Within DFT (r2SCAN), KCo4O8 (space group P21/c, monoclinic) is found to have a D_calc of 5.22 g/cm³, an energy relative to competing phases of 187 meV/atom, an E_coh of 4.44 eV/atom and a DOS at the Fermi level of 0.29 per eV per atom.
MgAu2O4 (space group I41/a) was studied in r2SCAN+rVV10, where its E_f equals -0.77 eV/atom.
CuZnTaSe4 (space group I222, orthorhombic) was studied in vdW-DF-cx, where its atomic volume equals 24.8 Å3/atom.
When KCu3S2 (CsAg3S2 type, C2/m) is measured, the density is 4.46 g/cm³ (X-ray density, X-ray diffraction). When KCu3S2 (C2/m) is measured, the band gap is 1.46 eV (powder, UV-vis absorption). KCu3S2 (space group P-3m1, trigonal) was studied in hybrid DFT (HSE06), where its theoretical direct gap Eg^dir equals 2.83 eV, its D_calc equals 3.26 g/cm³ and its energy relative to competing phases equals -57 meV/atom.
MnPdF4 (space group P2, monoclinic) was studied in r2SCAN+U, where its E_f equals -2.18 eV/atom.
La2Ni2O5 (space group P4/mmm) was studied in DFT (r2SCAN), where its E_f equals -2.47 eV/atom.
Within DFT (r2SCAN), SrCo2As2 (space group I4/mmm, tetragonal) is found to have a D_calc of 6.47 g/cm³, an energy relative to competing phases of -9 meV/atom, an E_coh of 4.01 eV/atom and a DOS at the Fermi level of 0.51 per eV per atom.
Within DFT (r2SCAN), LaPtGe (space group I41md, tetragonal) is found to have a ħω_p (minimum over directions) of 2.65 eV, a plasma frequency maximized over polarization directions of 3.22 eV, a root-mean-square Fermi speed ⟨v_F²⟩^(1/2) of 3.76 10⁵ m/s, a product of bulk resistivity and electron mean free path of 22.2 10⁻¹⁶ Ω m², a product of bulk resistivity and mean free path along the most favourable axis of 19.9 10⁻¹⁶ Ω m² and a ρλ along the worst axis of 28.9 10⁻¹⁶ Ω m².
Within Slack's formula on r2SCAN+rVV10's elastic constants, vacancy-ordered double perovskite Rb2TiI6 is found to have a phonon thermal conductivity at T = 300 K (Slack model) of 0.5 W/(m·K).
SrUO4 (space group R-3m) was studied in DFT (r2SCAN), where its magnetic moment equals 0.00 μB/atom.
When CsGeI3 (R3m) is measured, the volume is 42.79 Å³/atom (293 K, diffraction). Within DFT-LDA, cesium germanium triiodide (space group R3m, rhombohedral) (compare: elements) is found to have a volume V calculated within the local density approximation (LDA) of 38.34 Å3/atom and an E_form calculated within the LDA of -0.840 eV/atom.
Mn2GeSi2 (space group Pcca, orthorhombic) was studied in DFT (r2SCAN), where its largest atomic magnetic moment equals 2.74 μB, its net magnetization equals 0.00 T and its absolute value of the spin polarization at EF equals 0.0 %.